First-principles data

Rb2MgCdBr6 in P4/m by r²SCAN => computed E_g 2.6 eV
Mg2SiO4 in Cmc21 by r²SCAN => computed E_g 5.8 eV; vs observed: Mg2SiO4 (forsterite, Pnma): band gap = 7.8 eV
double perovskite Ba2LuBiO6 by GGA-PBE => computed E_g 1.6 eV
Mn2FeSn2 in C2/m by r²SCAN => computed E_g 0.0 eV
LaAsO4 in I41/a by HSE => computed E_g 6.3 eV
Al2CrV2O11 in Cm by r²SCAN => computed E_g 1.9 eV
KLaTiO4 in P4/nmm by r²SCAN => computed E_g 2.9 eV; vs observed: band gap = 4.09 eV (powder)
Li2GaAlS4 in Pc by GGA-PBE => computed E_g 3.4 eV